Computed values

| Formula | Space group | System | Functional | Remark | Result | experimental value |
|---|---|---|---|---|---|---|
| swedenborgite (NaBe4SbO7) | - | at 600 K | r2SCAN | - | frequency at 50% cumulative lattice thermal conductivity 95 cm-1; frequency at 90% cumulative lattice thermal conductivity 499 cm-1 | - |
| anticotunnite lithium oxide | - | - | r2SCAN | - | dω/dP of the highest-frequency phonon 6.8 cm-1/GPa; Grüneisen parameter γi of the highest-wavenumber mode 0.80; lowest mode Grüneisen constant from 50 cm-1 upwards 0.21; incompressibility 80 GPa | bulk modulus = 188 GPa (anti-cottunite) |
| orthorhombic SrSnO3 (strontium stannate) | Imma | n-type conduction | r2SCAN + spin-orbit coupling | - | absolute Seebeck coefficient S(T = 900 K) at doping level N = 1e+18 cm⁻³ -497 μV K⁻¹; absolute Seebeck coefficient S(T = 900 K) at doping level N = 1e+19 cm⁻³ -301 μV K⁻¹; absolute Seebeck coefficient S(T = 900 K) at doping level N = 1e+20 cm⁻³ -127 μV K⁻¹ | - |
| rhombohedral CsNbF6 (cesium hexafluoroniobate) | R-3 | - | r2SCAN | - | rms vibrational amplitude of cesium along a single axis at T = 298 K 0.192 Å; rms vibrational amplitude of niobium along a single axis at T = 298 K 0.173 Å; rms vibrational amplitude of fluorine along a single axis at T = 298 K 0.226 Å | - |
| monoclinic Al3O4F | Cc | - | r2SCAN | - | rms vibrational amplitude of aluminum along a single axis at T = 0 K 0.042 Å; rms vibrational amplitude of oxygen along a single axis at T = 0 K 0.048 Å; rms vibrational amplitude of fluorine along a single axis at T = 0 K 0.054 Å | - |
| glaserite-type K3LuV2O8 | - | - | r2SCAN | - | average volume per atom 15.9 A^3/atom | volume = 16.07 Å³/atom (293 K, diffraction) |
| trigonal InCrWO6 | P-31c | - | HSE06 | - | high-frequency dielectric constant ε∞ 4.80; n 2.19; Δn 0.228; sub-gap reflectivity R 0.139; electronic polarizability 13.6 Å³ per formula unit | - |
| orthorhombic KLaSi(CN2)4 | P2_12_12 | - | r2SCAN | signs depend on the cell's orientation | r41 1.10 pm/V; r52 1.04 pm/V; r63 0.84 pm/V | - |
| monoclinic PtGeSe4 | C2/m | p-type conduction | r2SCAN + spin-orbit coupling | The undoped crystal's own electrons and holes change the coefficient by 10 μV/K or more up to 10¹⁸ per cm³ at 600 K and up to 10¹⁹ at 900 K, and the second set's often at heavier doping and lower temperature too. Those values hang on the gap, and on giving electrons and holes the same relaxation time. r2SCAN usually makes a gap too narrow. HSE06 gives these bands a gap of 0.94 eV | peak thermoelectric power factor per relaxation time at room temperature 5.5 ×10¹⁰ W/(m K² s); peak thermoelectric power factor per relaxation time at 600 K 14 ×10¹⁰ W/(m K² s); peak thermoelectric power factor per relaxation time at 900 K 26 ×10¹⁰ W/(m K² s) | - |
| orthorhombic Cs2SiP2 | Ibam | - | r2SCAN + spin-orbit coupling | - | undoped electrical conductivity over relaxation time at 900 K 0.00049 ×10¹⁸ per Ω m s | - |
| trigonal LaZrSbO6 | P312 | at 300 K | r2SCAN | - | third-order force as a percentage of the second-order force for classical thermal displacements 14; four-phonon percentage of the total scattering rate of heat-carrying phonons 4; coherence contribution to lattice thermal conductivity in percent 4 | - |
| trigonal CaMn2Sb2 | P-3m1 | at 300 K | r2SCAN+rVV10 | - | frequency ω at which the normalized cumulative κL of 100 nm grains reaches 50% 59 cm-1; frequency ω at which the normalized cumulative κL of 100 nm grains reaches 90% 112 cm-1 | - |
| tetragonal Ba2IrO4 | I4_1/acd | - | r2SCAN | - | Ir–O nearest-neighbor distance 2.01 Å; Ba–O nearest-neighbor distance 2.67 Å | - |
| hexagonal La3HfSb5 | P6_3/mcm | - | r2SCAN+rVV10 | - | rms vibrational amplitude of lanthanum along a single axis at T = 298 K 0.090 Å; rms vibrational amplitude of hafnium along a single axis at T = 298 K 0.079 Å; rms vibrational amplitude of antimony along a single axis at T = 298 K 0.087 Å | - |
| infinite-layer LaNiO2 | - | - | r2SCAN+U | - | 298 K rms displacement ⟨u_c²⟩^(1/2) of lanthanum atoms 0.066 Å; La RMS displacement ⊥ c at 298 K 0.081 Å; 298 K rms displacement ⟨u_c²⟩^(1/2) of nickel atoms 0.101 Å; Ni RMS displacement ⊥ c at 298 K 0.062 Å; 298 K rms displacement ⟨u_c²⟩^(1/2) of oxygen atoms 0.101 Å; O RMS displacement ⊥ c at 298 K 0.080 Å | - |
| orthorhombic MgZn3O4 | Pmn2_1 | - | r2SCAN | - | thermal pressure slope ∂Pth/∂T along a at room temperature 2.0 MPa/K; thermal pressure coefficient along the b axis at room temperature 1.9 MPa/K; thermal pressure slope ∂Pth/∂T along c at room temperature 1.6 MPa/K | - |